Calculated properties

Formula & Space group & experiment & Theory & Remark & Result \\
\hline
anglesite (lead(II) sulfate) & - & a = 8.48 Å (synchrotron powder XRD, on the paper's own axes) & optB86b-vdW & - & a-axis lattice constant 8.454 Å; lattice parameter b 5.412 Å; unit cell dimension c 6.976 Å \\
corundum-type chromium(III) oxide & - & a = 4.961 Å (corundum, 298 K) & HSE06 & - & a-axis lattice constant 4.949 Å; unit cell dimension c 13.589 Å \\
wurtzite-stannite Cu$_{2}$MgSiS$_{4}$ & - & a = 7.563, b = 6.448, c = 6.179 Å (single crystal, single-crystal X-ray diffraction, on the paper's own axes) & revTPSS & - & a-axis lattice constant 7.558 Å; lattice parameter b 6.401 Å; unit cell dimension c 6.177 Å \\
galenobismutite (PbBi$_{2}$S$_{4}$) & - & a = 11.79, b = 4.1, c = 14.59 Å (diffraction, on the paper's own axes) & HSE06 & it relaxed far from the starting structure & a-axis lattice constant 12.303 Å; lattice parameter b 4.035 Å; unit cell dimension c 14.778 Å \\
L12 CrPt$_{3}$ & - & a = 3.874 Å (quoted Cr-Cr distance along the cube edge) & rVV10 & - & a-axis lattice constant 3.954 Å \\
GdFeO3 & Pnma & a = 5.598, b = 7.671, c = 5.352 Å (295 K, powder XRD, on the paper's own axes) & r2SCAN+rVV10 & - & a-axis lattice constant 5.602 Å; lattice parameter b 7.632 Å; unit cell dimension c 5.316 Å \\
TaPt3 & P21/m & - & PBEsol & - & a-axis lattice constant 4.870 Å; lattice parameter b 5.536 Å; interaxial angle β 100.63 degrees \\
rhombohedral SbI3 & R-3 & a = 7.47 Å (hR8) & r²SCAN & - & a-axis lattice constant 7.564 Å; unit cell dimension c 21.500 Å \\
Cs$_{2}$Cd$_{3}$Te$_{4}$ & No. 72 & a = 6.667, b = 13.01, c = 15.39 Å (diffraction, on the paper's own axes) & B3LYP & - & a-axis lattice constant 7.050 Å; lattice parameter b 13.581 Å; unit cell dimension c 16.157 Å \\
B1 cesium fluoride & - & a = 6.02 Å (293 K) & r2SCANh & - & a-axis lattice constant 6.001 Å \\
K3Mo10O30 & C2/m & - & rVV10 & - & a-axis lattice constant 18.324 Å; lattice parameter b 7.619 Å; unit cell dimension c 9.953 Å; interaxial angle β 117.59 degrees \\
Y-124 & No. 65 & a = 3.868, b = 27.15, c = 3.834 Å (11 K, diffraction, on the paper's own axes) & RPBE & - & a-axis lattice constant 3.920 Å; lattice parameter b 28.130 Å; unit cell dimension c 3.924 Å \\